Simulation summary

According to PBE, SnSi2(110) surface (Imma) (slab thickness 5.8 Å, H-passivated) has a calculated smallest direct gap of 2.607 eV.
At the HSE06@PBE level, the (010) surface of YTaO4 (P21/c) (4.9 Å film) shows a calculated smallest direct gap of 6.082 eV. Experimentally, bulk YTaO4 (C2/c) has an optical gap of 5.0 eV (single crystal, absorption edge from Tauc plots of polarized transmittance).
According to r2SCANh, thallium metavanadate (TlVO3) (Pbcm) has a calculated smallest direct gap of 3.835 eV.
According to LDA, a (11-20) slab of silver gallium oxide (AgGaO2) (P3m1) (7.7 Å slab) has a calculated smallest direct gap of 0.910 eV. In the lab, bulk AgGaO2 (β, cristobalite structure, Pna21) shows a band gap of 2.18 eV.